With GW (G₀W₀@PBEsol), we obtain for B2 PdCu (space group Pm-3m) a calculated bandgap energy of 0.00 eV. In the lab, it shows a band gap of 0 eV (metallic, no gap).
Calculations on HfNi2Si2 (space group I4/mmm) (+0.5% uniaxial strain along [110]) with SG4 yield a calculated bandgap energy of 0.00 eV.
Calculations on L12 TiCo3 (space group Pm-3m) (-1.5% biaxial strain in the (110) plane) with PBEsol+DMFT yield a calculated bandgap energy of 0.00 eV.
Calculations on TaC (space group P-62m, no. 189) with AM05 yield a calculated bandgap energy of 0.00 eV.
Calculations on MgAg2SnSe4 (space group I-4, no. 82) with MN15 yield a calculated bandgap energy of 2.54 eV.
Calculations on HfCuSiAs (space group P4/nmm, no. 129) (shear strain of +1.5% between the [001] and [100] directions) with HSE06 hybrid DFT yield a calculated bandgap energy of 0.00 eV.
Calculations on AgCu2Sn4 (space group C2/m) (on the lattice of NiCu2Sn4) with HSE12 yield a calculated bandgap energy of 0.00 eV.
Calculations on Na2FeSnS4 (space group Fmm2, no. 42) with DFT (PBEsol) (remark: doubtful: the gap is so narrow that the bands may be crossed or inverted) yield a calculated bandgap energy of 0.05 eV. In the lab, NaSn0.5Fe0.5S2 (alloy, trigonal, R-3m) shows a band gap of 1.5 eV (powder).
With PBEsol+DMFT, we obtain for Mn3Sn (space group Fm-3m, no. 225) (remark: not the ground state) a calculated bandgap energy of 0.00 eV. Experiment gives Mn3Sn (P63/mmc) a band gap of 0 eV (a metal, no gap).
With HSE06 hybrid DFT, we obtain for Fe3Co2Ni (space group C2/m) (at 9 GPa) a calculated bandgap energy of 0.00 eV.
Calculations on K3Ag2AuAs2 (space group P2/c, no. 13) with DFT (PBEsol) yield a calculated bandgap energy of 0.85 eV.
Calculations on Fe4Pd3 (space group I4/mmm, no. 139) with DFT (PBEsol) yield a calculated bandgap energy of 0.00 eV.
With r2SCAN meta-GGA, we obtain for NbW2Al (space group I41/amd, no. 141) a calculated bandgap energy of 0.00 eV.
With DD-RSH-CAM, we obtain for alpha-V2O5 (space group Pmmn, no. 59) a calculated bandgap energy of 4.29 eV. As measured, it has an optical gap of 2.38 eV (orthorhombic layered (Pmmn), optical reflectance).
Calculations on Ba2Sr2Sb2O (space group I4/mmm, no. 139) with HSE06 hybrid DFT yield a calculated bandgap energy of 1.12 eV.
With SCC-DFTB+LJ (tight binding), we obtain for chrysene (C18H12) (under 1.5 GPa pressure) a calculated bandgap energy of 2.84 eV. As measured, C18H12 (C2/c) at ambient pressure has an optical gap of 3.3 eV (20 K, transmission EELS).
Calculations on FePd2Se2 (space group Ibam, no. 72) (-0.8% uniaxial deformation along [010]) with r2SCAN meta-GGA yield a calculated bandgap energy of 0.00 eV.
With PBEsol0, we obtain for SiS2 (space group P6322) a calculated bandgap energy of 3.29 eV.
With r2SCAN+D3(BJ)+SOC, we obtain for A15 V3Pd (uniaxially strained by +1.5% along [111], zero transverse strain) a calculated bandgap energy of 0.00 eV. In the lab, unstrained V3Pd (A15, Pm-3n) shows a band gap of 0 eV (a metal, no gap).
Calculations on BaPb2Te3 (space group P-3m1, no. 164) (ε_biax = -1% in the (0001) plane) with evGW0@PBEsol yield a calculated bandgap energy of 1.79 eV.
With HSE06+D3(BJ), we obtain for InOBr (space group Pmmn, no. 59) (with the lattice vectors of TlOBr) a calculated bandgap energy of 3.26 eV.
With HSE06+D3, we obtain for C24H18N6 (space group P-1, no. 2) (under 1 GPa pressure) a calculated bandgap energy of 0.58 eV.
Calculations on fergusonite GdNbO4 (ε_biax = +3% in the (001) plane) with DFT (PBEsol) yield a calculated bandgap energy of 3.31 eV. Experimentally, GdNbO4 (C2/c) has an optical gap of 4.93 eV (from a fit that allows for excitons, at an unstated temperature, by diffuse reflectance, on a powder).
With r2SCAN meta-GGA, we obtain for Hf3Ti2In3 (space group Immm, no. 71) (shear strain of +1.2% between the [001] and [100] directions) a calculated bandgap energy of 0.00 eV.
With r2SCANh, we obtain for InGaB2As4 (space group Cm) a calculated bandgap energy of 0.93 eV.
With HSE06 hybrid DFT, we obtain for Sc4PtNi2Al (space group R-3m) (-1.5% biaxial strain in the (0001) plane) a calculated bandgap energy of 0.00 eV.
Calculations on SrPdNiGa5 (space group Imm2) (+6.75% shear strain between [100] and [001]) with MGGAC yield a calculated bandgap energy of 0.00 eV.
Calculations on SnB2VO6 (space group R-3, no. 148) (-2.4% uniaxial deformation along [0001]) with PBEsol+U yield a calculated bandgap energy of 1.21 eV.
With HSE06 hybrid DFT, we obtain for CrTe2 (space group Pnnm, no. 58) (ε_biax = +1% in the (001) plane) (remark: not the ground state) a calculated bandgap energy of 0.00 eV.
Calculations on LaZnGa (space group P63/mmc, no. 194) with HISS yield a calculated bandgap energy of 0.00 eV.
With M05-2X, we obtain for SiO2 (space group P6222) (-1.2% uniaxial strain along [0001]) a calculated bandgap energy of 10.73 eV. Experiment gives unstrained SiO2 (amorphous, fused silica) a band gap of 8.7 eV.
Calculations on Ca3CdS4 (space group Pmmm, no. 47) with r2SCANh yield a calculated bandgap energy of 3.31 eV.